[r2SCAN with the RPA's correction] NiRuAl2 in Fm-3m: mean energy of a set of vacancies with the RPA's correction = 1.13 eV
[r2SCAN] wurtzite-derived ZnTiN2, (110) facet: ionization energy = 4.9 eV
[r2SCAN+rVV10] rock salt ThSe: volume = 26 Å³/atom; vs measured: volume 25.19 Å³/atom (diffraction)
[r2SCAN] Li2Co12Ni7 in P3m1 (remark: the magnetic order is undecided): largest atomic moment = 1.93 μB, magnetisation = 1.34 T, size of the spin polarisation at Fermi level = 58 %, lead of parallel spins over the best other order = 0.0 meV per magnetic atom
[r2SCAN] ZnSc2Se4 in Fd-3m: electronic permittivity by r2SCAN = 8.01
[r2SCAN] La3MnSi5 in P-62m: shear modulus = 62 GPa, Young's modulus = 150 GPa
[r2SCAN+U] Ti3SnNb2O13 in P2/m: bulk modulus = 176 GPa
[r2SCAN] CsNi12Be8CdAs4 in Pmmm: volume = 13 Å³/atom
[r2SCAN+U] MgNi2O4 in Cccm: volume = 10 Å³/atom
[HSE06] RbCu10MnSb4S12Cl in Fmm2: energy of formation = -0.4 eV/atom
[r2SCAN] Nb3Mn2Si3 in Cmcm: mean energy of a set of vacancies = 1.68 eV
[r2SCAN+rVV10] KTi3SnSb2 in P-3m1: energy of formation = -0.5 eV/atom
[r2SCAN+rVV10] Rb2ZnSiTe2Se2 in P-42_1m: volume = 30 Å³/atom
[r2SCAN] BaPtBi in P2_13 (remark: with spin-orbit coupling): energy above competing phases = 56 meV/atom
[r2SCAN+rVV10] Ni4AgBi5 in Cmcm: density = 11.39 g/cm³, cohesive energy = 3.52 eV/atom, states at Fermi level = 0.53 per eV per atom
[r2SCAN+rVV10] LiYMgTe3 in P6_322: shear modulus = 27 GPa, Young's modulus = 68 GPa
[HSEsol] LiMg26Se26At in F-43m: calculated band gap = 3.3 eV
[HSE06] Ba2CdSeO6 in Fm-3m: calculated least direct gap = 1.65 eV, calculated band gap with spin-orbit coupling = 1.65 eV
[r2SCAN] Ca2Sc3HfO8 in Pmn21: volume = 12 Å³/atom
[r2SCAN] BeB10C4 in C2: bulk modulus = 228 GPa
[r2SCAN+rVV10] LiAgF4 in C2/c, (111) facet: surface energy = 0.5 J/m2
[rev-vdW-DF2] Bi2TeS2 in Pnma: net moment = 0.0 μB/atom
[a search for hops corrected in HSE06 (with a learned potential, which alone relaxed some or all structures)] Al2Nb6O11 in P-3m1, ion: Cu, by: interstitial, directions: 1: migration barrier for interstitial Cu along the easiest path, by HSE06 = 3.05 eV
[r2SCAN+rVV10] GeSi3 in P-3m1: shear modulus = 64 GPa, Young's modulus = 157 GPa